Computed values

According to DFT-PBEsol, CrLa2O6 (C2/c) has an average volume per atom of 13.9 A^3/atom. Measurements on it find a volume of 14.26 Å³/atom (diffraction).

According to DFT-HSE06, CoPRh(100) surface (P4/nmm) (3.5 Å film) (remark: doubtful) has an E_vac − E_F of 4.69 eV.

According to DFT-PBEsol, the neutral V_U defect in SeTeU (Pnma) (24-atom cell, from the pure elements) has a ΔE_f of 2.29 eV.

According to DFT-r2SCAN, a thin film exposing the (100) face of AgGaSc (about 9 Å thick ({11-20} on the underlying hexagonal axes)) has an E_vac − E_F of 4.36 eV.

At the rMS-RPBEl level, Mo substituting for As (6-fold site) in alpha-As2Te3 (C2/m) (12.5% Mo) shows a total spin moment m_s of the cell of 3.002 μB and a highest spin magnetic moment among all atomic sites of 2.182 μB.

At the PET-OMat-S (machine-learned potential) level, the neutral Cr_Al defect (next to 8 Al, 2 Cr and 2 Ti) in Al6CrTi (P4/mmm) (32-atom cell, from the pure elements) shows a ΔE_f of 1.12 eV.

At the r²SCAN+rVV10 level, Sb substituting for Si (site 2 of 2) in Pt4Ni2GeSi2 (Pm) (1 in 8) shows a density of states within about 0.4 eV of the Fermi energy of 0.237 states/eV per atom.

At the DFT (LDA) level, a thin film exposing the (001) face of MoNi5Pt6 (about 11 Å thick ({110} on the underlying tetragonal axes), with Pd for the outermost Ni) shows an E_vac − E_F of 5.49 eV.

At the DFT-r2SCAN level, the Si_P defect (site 2 of 2) in Al6As3GaP4 (Imm2) (1 in 8) (remark: doubtful) shows a total spin moment m_s of the cell of 0.238 μB and a highest spin magnetic moment among all atomic sites of 0.050 μB.

At the DFT-r2SCAN level, the neutral In_Ga defect in ordered In0.5Ga0.5F3 (P-31c) (48-atom cell, from the pure elements) shows a ΔE_f of 0.59 eV.

According to DFT-PBEsol, Au3BaBi3 (P6_3/m) has a heat of formation of -0.38 eV/atom.

According to MACE-MPA-0 (machine-learned potential), the In_Ge defect (next to 1 Ga and 2 Ge) in Ca3Ga2Ge4 (C2/m) (1 in 12) has a substitution energy of 0.31 eV.

According to DFT-PBEsol, AgCuGe2Sr (F222) has a compression modulus of 77 GPa.

At the DFT-r2SCAN level, a thin film exposing the (110) face of Fe5Si4W (about 8 Å thick (on the ordered crystal's own axes), with Cr for the outermost Fe) (remark: doubtful) shows an E_vac − E_F of 4.63 eV.

According to MS-PBEl, AgPt5(110) surface (P4/mmm) (5.9 Å film) has an E_vac − E_F of 5.36 eV.

According to DFT-HSE06, GaLaSe2(110) surface (Pmc2_1) (10.2 Å film) has an electron affinity of 3.31 eV.

At the MS-PBEl level, the (010) surface of Y2Ni3B6 (Cmmm) (8.6 Å film) shows a density of states within about 0.2 eV of the Fermi energy of 0.530 states/eV per atom.

At the r²SCAN+rVV10 level, the neutral Pt_Pd defect (site 1 of 7) in CuPd14Pt (Amm2) (48-atom cell) shows a density of states within about 0.4 eV of the Fermi energy of 1.548 states/eV per atom.

According to HISS+SOC, Ca3InN3(0001) surface (P6_3/m) (10.0 Å film) has a theoretical VBM–CBM gap of 2.20 eV.

At the DFT-HSE06 level, the Pt_Ir defect in IrLa3O7 (Cmcm) (1 in 4) shows a total spin moment m_s of the cell of 7 μB and a highest spin magnetic moment among all atomic sites of 1.363 μB.

At the HSE06+D3(BJ) level, the neutral Ge_i defect in GaGeSe (R-3m) (24-atom cell, from the pure elements) (remark: doubtful: it includes the strain energy of another functional's geometry) shows a ΔE_f of 3.10 eV.

According to AM05, BaSi2 (P4_332) (remark: doubtful: it includes the strain energy of another functional's geometry) has a heat of formation of -0.39 eV/atom. As measured, BaSi2 (Pnma) has a formation enthalpy of -36.6 kcal/mol (298 K).

According to r²SCAN+D3(BJ)-ATM, FO3ScSr2(100) surface (P4/nmm) (4.0 Å film) has an electron affinity of 1.06 eV.

According to DFT-HSE06, the (010) surface of Sc4S5Se (C2/m) (7.4 Å film) has an electron affinity of 4.22 eV.